Simulation summary

Within the Hubbard-I limit (on PBEsol, with multiplets scaled to measurement), PrNdTe2 [R-3m] is found to have a f ion's valence in the Hubbard-I limit of 3 and an energy to bring an electron from the filled bands into the f shell, in the Hubbard-I limit of 1.2 eV.
Within r2SCAN meta-GGA, the (110) face of SnO [P213] is found to have a surface energy of 0.43 J/m².
Within r2SCAN meta-GGA, K2C6F [P-3m1] is found to have a bulk modulus of 79 GPa.
Within r2SCAN meta-GGA, Sr4Ta3VO12 [C2/m] is found to have a ratio of the second-greatest to the greatest of the three principal plasma energies of 0.90, a share of sunlight that a flat surface absorbs of 73 %, a transmittance of daylight through a film 200 nm thick of 8 %, a plasmonic quality −ε1/ε2 at 555 nm of 0.00, a reflectance at 555 nm of 9 % and a contrast of the reflectance between polarisations at 555 nm of 7 points.
Within r2SCAN+U, Zn3MnO4 [Pmn21] is found to have a formation energy of -1.76 eV per atom.
Within r2SCAN meta-GGA, Zr3SnO [Cmcm] is found to have a density of 7.45 g/cm³, an energy above competing phases of 98 meV/atom, a cohesive energy of 6.05 eV/atom and a states at Fermi level of 0.56 per eV per atom.
CuHg2AlTe4 [I-42m] (temperature: 300) was studied in Boltzmann equation in r2SCAN, where its mean lattice thermal conductivity at 300 K by the Boltzmann equation in r2SCAN equals 1.51 W/(m K), its lattice thermal conductivity in its worst direction at 300 K by the Boltzmann equation in r2SCAN equals 1.06 W/(m K), its ratio of the best direction's lattice thermal conductivity to the worst's at 300 K by the Boltzmann equation in r2SCAN equals 1.64, its mean width of the phonons, as a share of their frequency, at 300 K by the Boltzmann equation in r2SCAN equals 3.99 % and its share of the lattice thermal conductivity that is tunnelling between modes at 300 K by the Boltzmann equation in r2SCAN equals 5.61 %.
ScAg3 [I4/mmm] (wavelength: 633, thickness: 10) was studied in r2SCAN, from the optical spectrum, where its plasma energy of the free electrons equals 4.63 eV.
Within HSE06 hybrid DFT, SiO2 [Ia-3d] is found to have a calculated band gap of 7.59 eV. Measurements on SiO2 (phase not stated) find a band gap of 9.0 eV (indirect).
Within r2SCAN with independent particles and r2SCANh's gap, at long wavelengths, LaAgTi2O6 [Cmmm] (gap: own, wavelength: 589, thickness: 500) is found to have a long-wave refractive index by independent particles of 2.39 and a long-wave birefringence by independent particles of 0.021.
Within r2SCAN meta-GGA, Mg2CoH6 [Fm-3m] is found to have a resistivity times mean free path of 23.2 10⁻¹⁶ Ω m², a resistivity times mean free path, along the best axis of 23.2 10⁻¹⁶ Ω m², a resistivity times mean free path, along the worst axis of 23.2 10⁻¹⁶ Ω m² and a spin polarisation of the current, negative for the minority spin of 29 %.
ZnTl2SiP4 [I-42m] was studied in HSE06 hybrid DFT, where its calculated least direct gap equals 1.22 eV and its calculated band gap with spin-orbit coupling equals 1.17 eV.
Li3UO3N [Imm2] was studied in r2SCAN meta-GGA, where its bulk modulus equals 90 GPa.
CuAuTe [Pnma] was studied in r2SCAN meta-GGA, where its magnetic moment equals 0.00 μB per atom.
Within r2SCAN+U+rVV10, AlMoF6 [R-3] (temperature: 300) (remark: without scattering by spins) is found to have a lattice thermal conductivity in its best direction at 300 K by the Boltzmann equation in r2SCAN+U of 15.58 W/(m K), a mean lattice thermal conductivity with one isotope of each element at 300 K by the Boltzmann equation in r2SCAN+U of 12.83 W/(m K), a lattice thermal conductivity along a at 300 K by the Boltzmann equation in r2SCAN+U of 11.32 W/(m K), a lattice thermal conductivity along b at 300 K by the Boltzmann equation in r2SCAN+U of 11.32 W/(m K) and a lattice thermal conductivity along c at 300 K by the Boltzmann equation in r2SCAN+U of 15.58 W/(m K).
NaNbO2 [P63/mmc] was studied in r2SCANh, where its formation energy equals -2.48 eV per atom.
TiVO3 [R3c] was studied in r2SCAN, at 300 K with vibrations, where its volume at 300 K with vibrations by r2SCAN equals 10.32 Å³ per atom.
Ba3Ca5Mg2NiPt [Imm2] was studied in r2SCAN meta-GGA, where its formation energy equals -0.19 eV per atom.
AgBiOS [P4/nmm] was studied in r2SCAN+rVV10, where its bulk modulus equals 92 GPa.
Within r2SCAN meta-GGA, Bi2O3 [Fd-3m] is found to have a density of 8.54 g/cm³, an energy above competing phases of 36 meV/atom and a cohesive energy of 3.86 eV/atom. Measurements on Bi2O3 (P21/c) find a cohesive energy of 1735.6 kJ/mol (298 K, standard enthalpy of atomisation). Measurements on Bi2O3 (α (bismite), P21/c) find a density of 9.371 g/cm³ (298 K, X-ray density).
Within Boltzmann equation in r2SCAN+U, with Pt's mass set to 106, MnPdPt2O6 [Cmmm] (temperature: 300, mass of: Pt, mass: 106.0) (remark: without scattering by spins) is found to have a mean lattice thermal conductivity at 300 K by the Boltzmann equation in r2SCAN+U, with one element's mass changed of 28.06 W/(m K), a lattice thermal conductivity in its best direction at 300 K by the Boltzmann equation in r2SCAN+U, with one element's mass changed of 36.24 W/(m K), a lattice thermal conductivity in its worst direction at 300 K by the Boltzmann equation in r2SCAN+U, with one element's mass changed of 21.59 W/(m K), a ratio of the best direction's lattice thermal conductivity to the worst's at 300 K by the Boltzmann equation in r2SCAN+U, with one element's mass changed of 1.68, a mean lattice thermal conductivity with one isotope of each element at 300 K by the Boltzmann equation in r2SCAN+U, with one element's mass changed of 28.61 W/(m K) and a lattice thermal conductivity along a at 300 K by the Boltzmann equation in r2SCAN+U, with one element's mass changed of 26.35 W/(m K).
Li3Cu3SeS2 [Cmcm] was studied in an independent-particle absorption spectrum (r2SCAN+rVV10, shifted to HSE06's gap), where its calculated height of the onset of absorption above the band gap equals 0.02 eV, its birefringence at 589 nm equals 0.635 and its refractive index at 589 nm equals 2.99.
The (211) face of OsIr3Al4 [Im-3m] was studied in r2SCAN meta-GGA, where its work function equals 4.79 eV.
Pb8NiSi6O21 [R-3c] was studied in r2SCAN meta-GGA, where its volume equals 14.6 Å³ per atom.